Calculations on Nb₃WS₈ (niobium tungsten sulfide) in R-3m, #166 with rVV10 yield a bulk modulus B of 47 GPa. Calculations on LiCl (lithium chloride) in P6₃/mmc, #194 with mBEEF yield a cell volume per atom of 19 Å3/atom. Experimentally, LiCl (Fm-3m) has a volume of 17.00 Å³/atom (diffraction). Calculations on ZrSnSe₄ (zirconium tin selenide) in P2/m, #10 with r²SCAN+D3(BJ) yield a D(E) averaged from about 0.4 eV below to about 0.4 eV above EF of 0.228 states/eV per atom, a Γ-point frequency of the computational cell's topmost phonon branch of 250.3 cm⁻¹ and a formation energy referenced to the R-3m phases of SnSe₂ and ZrSe₂ of 59.00 meV per atom. Calculations on Mg₂SiO₄ in P-3m1, #164 with GGA-PBEsol (remark: without LO-TO splitting) yield an ω_max(Γ) of 957 cm⁻¹. Experimentally, Mg2SiO4 (Fd-3m) has a highest zone-centre phonon of 834 cm⁻¹ (Raman). With GGA-PBEsol, we obtain for Ca₂AuP (calcium gold phosphide) in Fm-3m, #225 (remark: without LO-TO splitting) an ω_max(Γ) of 201 cm⁻¹. Calculations on AlS (aluminum sulfide) in R-3m, #166 with HSE06+D3(BJ) yield a lowest optical phonon frequency at Γ (imaginary shown as negative) of 91.64 cm⁻¹. With r²SCAN, we obtain for BeCd₂Zn₂Te₅ (beryllium cadmium zinc telluride) in Imm2, #44 (remark: without LO-TO splitting) an ω_max(Γ) of 435 cm⁻¹. Calculations on Ga₂Al₄P₃N₃ in P3m1, #156 with PET-MAD-S 1.6 (machine-learned potential) yield a formation energy from the elements of -0.7 eV/atom. Calculations on intermetallic AlLaAgIn in F-43m, #216 (on the lattice of MgLaAgIn) with BEEF-vdW yield a calculated bandgap of 0.0 eV. Calculations on ordered Sn₀.₅Ge₀.₃Si₀.₂ in Cm, #8 with PET-MAD-S 1.6 (machine-learned potential) yield a cell volume per atom of 28 Å3/atom. Calculations on ordered Cd₀.₇₅Hg₀.₂₅S in P-43m, #215 with PET-OMat-S (machine-learned potential) yield a formation energy referenced to the F-43m phases of CdS and HgS of 1.892 meV per atom. With r²SCAN, we obtain for KAgH₂F₄ in I422, #97 (remark: doubtful) a harmonic average of the effective mass of holes over crystal directions of 3.781 m_0.